Crystal	Symmetry	System	Method	Result	measured
Mo1 Se8 Sn2 W1	No. 44	-	SCAN	D(E) averaged from about 0.4 eV below to about 0.4 eV above EF 0.195 states/eV per atom	-
fcc Ir	Fm-3m	at 5 GPa	DFT-PBE	V/N 14 Å³ per atom	Ir (Fm-3m) at ambient pressure: volume = 14.15 Å³/atom (diffraction)
cubic ReO₃	-	-	PET-OMAD-S (machine-learned potential)	Hill shear modulus 132.9 GPa; VRH Young's modulus 338.0 GPa; stiffness matrix element C11 642.0 GPa; stiffness matrix element C12 48.90 GPa; stiffness matrix element C44 72.36 GPa; polycrystalline Poisson's ratio ν (Hill average) 0.272	shear modulus = 125.76 GPa (cubic, 293 K, Hill average from single-crystal elastic constants, resonance), C11 = 570 GPa (ReO3 type, single crystal, 303 K, free vibration resonance), C12 = 7 GPa (ReO3 type, single crystal, 303 K, free vibration resonance), C44 = 68 GPa (ReO3 type, single crystal, 303 K, free vibration resonance), Poisson's ratio = 0.212 (cubic, 300 K, Hill average from single-crystal elastic constants, ultrasonic pulse)
Ge1 Ni3 Pd3 Si2	No. 174	-	DFT-PBE	D(E) averaged from about 0.2 eV below to about 0.2 eV above EF 0.247 states/eV per atom	-
Al1 As1 N1 Sb1	No. 156	in the unit cell of InAlNSb	DFT (LDA)	D(E) averaged from about 0.2 eV below to about 0.2 eV above EF 0.334 states/eV per atom	-
CdZn3S4	P3m1	+2.4% uniaxial strain along [1-100], other dimensions held	DFT-PBE	average electron effective mass 0.16 m0	-
Al1 Sb1	-	[111] axis strained uniaxially by +1%	DFT-PBEsol	calculated Eg^dir 1.365 eV	unstrained Al1 Sb1 (zincblende, F-43m): smallest direct gap = 2.39 eV (at zone centre, extrapolated to 0 K)
Hf1 La1 N1 O2	No. 51	under 3 GPa	DFT-r2SCAN	hole effective mass (harmonic mean over directions) 0.635 m0	-
Ge1 N2 Zn1	No. 156	(101̄0)-plane biaxial strain: +0.8%	revPBE+D3(BJ)	V/N 12 Å³ per atom	unstrained Ge1 N2 Zn1 (Pna21): volume = 11.40 Å³/atom (diffraction)
Co1 Ni1 Ru1 Si6	No. 156	-	DFT-r2SCAN	D(E) averaged from about 0.2 eV below to about 0.2 eV above EF 0.310 states/eV per atom	-
rock-salt TaC	Fm-3m	-	SCAN	V/N 11 Å³ per atom	volume = 11.04 Å³/atom (diffraction)
Hf2 O8 Ti1 V1	No. 8	uniaxial [001] strain of -2.25%, laterally clamped	DFT-PBEsol	net spin moment 0.1 μB per atom	-
Lu1 O4 Ta1	No. 115	under 15 GPa	DFT-PBE	V/N 11 Å³ per atom	Lu1 O4 Ta1 (P2/c) at ambient pressure: volume = 11.92 Å³/atom (diffraction)
Cu1 La1 Ni4	No. 187	-	CHGNet 0.3.0 (machine-learned potential)	V/N 14 Å³ per atom	-
N3 Sc2 Y1	No. 164	[0001] axis strained uniaxially by +1%	DFT-r2SCAN	V/N 13 Å³ per atom	-
Ni5 Y1	No. 191	-	DFT (LDA)	D(E) averaged from about 0.2 eV below to about 0.2 eV above EF 1.279 states/eV per atom; largest local magnetic moment (spin contribution) 0.000 μB	-